Simulation summary

With DFT-LDA, we obtain for KBaZrNbO$_6$ [F-43m] (+0.8% biaxial strain in the (001) plane) a hole effective mass m$_h$* harmonically averaged over directions of 1.336 mₑ, a strain-induced change in total energy of 2.220 meV per atom and a mean in-plane stress (negative in compression) of 3.333 GPa. Calculations on Ti$_5$SiN$_8$ [F-43m] (on the lattice of Ge5SiN8) with r2SCAN meta-GGA yield a nearest-neighbor distance averaged over all atoms of 1.858 angstrom and a mean first-shell distance at the Ti site of 1.990 angstrom. With AM05, we obtain for ordered Cd$_{0.5}$Zn$_{0.5}$S$_{0.5}$Se$_{0.5}$ [P3m1] a theoretical band gap of 1.23 eV. Experiment gives Cd0.5Zn0.5S0.5Se0.5 (wurtzite, P63mc) a band gap of 2.43 eV (film, 300 K, optical transmission). Calculations on Sr$_2$PbSnO$_6$ [Fm-3m] with DFT (PBEsol) yield an atomic volume of 14.2 Å3/atom. Calculations on Si$_3$GeSn$_2$ [Imm2] (+2% uniaxial strain along [010]) with GFN1-xTB (tight binding) yield a strain-induced change in total energy of 2.299 meV per atom and a uniaxial normal stress (compression negative) of 1.426 GPa. Calculations on TiW$_3$Co$_8$ [P-4m2] with DFT (PBE) (remark: doubtful: it includes the strain energy of another functional's geometry) yield a formation enthalpy of -0.04 eV/atom. Calculations on Zn$_3$GeSSe$_2$Te [Pm] with rSCAN (remark: doubtful: it includes the strain energy of another functional's geometry) yield a formation enthalpy of -0.54 eV/atom. With revPBE, we obtain for CuHf [Pm-3m] (remark: doubtful) a net spin moment of 0.29 μB/atom.